Computed values

[DFT-PBEsol] Be₄SeS₃ [P-43m]: bulk modulus = 92 GPa
[WC] half-Heusler titanium nickel tin, at p = 5 GPa: hole mass (harmonic mean over directions) = 0.964 m_e
[RPBE] 2H-SiC [P63mc], started as wurtzite: volume = 10.7 Å³/atom; vs measured: volume = 10.34 Å³/atom (diffraction)
[GW (G0W0@PBE)] B1 strontium selenide, under uniaxial strain of -2.4% in the [110] direction: computed smallest direct gap = 3.943 eV; vs measured: unstrained SrSe (NaCl type, Fm-3m): smallest direct gap = 4.47 eV (single crystal, 2 K, direct gap at X point)
[DFT-PBEsol] HfWCN [P3m1]: bulk modulus = 310 GPa
[PET-OMat-S (machine-learned potential)] rock salt zinc telluride [Fm-3m]: volume = 24.2 Å³/atom; vs measured: ZnTe (F-43m): volume = 28.22 Å³/atom (diffraction)
[DFT-PBEsol] layered LiRhO₂ [R-3m]: shear modulus (Hill average) = 51.35 GPa, Young's modulus (Hill average) = 136.4 GPa, elastic constant C11 = 261.1 GPa, elastic constant C12 = 122.8 GPa, elastic constant C13 = 76.82 GPa
[DFT-PBEsol] intermetallic ScOs₂ [P6₃/mmc]: density of states within about 0.4 eV of the Fermi level = 0.894 states/eV per atom, shear modulus (Hill average) = 68.53 GPa, Young's modulus (Hill average) = 188.9 GPa, elastic constant C11 = 359.6 GPa, elastic constant C12 = 212.0 GPa, elastic constant C13 = 216.0 GPa
[DFT (LDA)] Pb₂SnSTe₂ [P-3m1]: shear modulus (Hill average) = 32.95 GPa, Young's modulus (Hill average) = 82.05 GPa, elastic constant C11 = 96.04 GPa, elastic constant C12 = 26.14 GPa, elastic constant C13 = 40.34 GPa, elastic constant C33 = 77.30 GPa
[DFT-PBEsol] normal spinel magnesium gallate: mean electron mass = 0.28 m_e
[GFN1-xTB (tight binding)] Ge₃Si [P-4m2], under uniaxial strain of +1.5% in the [001] direction: energy relative to the unstrained cell = 1.202 meV/atom, uniaxial stress, positive in tension = 1.095 GPa
[PET-OMAD-S+D3(BJ) (machine-learned potential)] β-cristobalite SiO2 [I-42d], +2% uniaxial strain along [001]: volume = 14.5 Å³/atom; vs measured: unstrained SiO2 (P3221): volume = 12.58 Å³/atom (298 K, diffraction)
[DFT (LDA)] SiSn [P-6m2] (remark: doubtful: the gap is so narrow that the bands may be inverted): hole mass (harmonic mean over directions) = 0.131 m_e
[DFT-PBEsol] intermetallic LaHg₂ [P6/mmm] (remark: without LO-TO splitting): top optical phonon = 120 cm-1
[PET-OMat-S (machine-learned potential)] intermetallic TiAgPt₂ [P-6m2]: bulk modulus = 139 GPa
[PET-OMAD-S (machine-learned potential)] MgAg [R-3m]: volume = 17.7 Å³/atom; vs measured: MgAg (Pm-3m): volume = 17.64 Å³/atom (diffraction)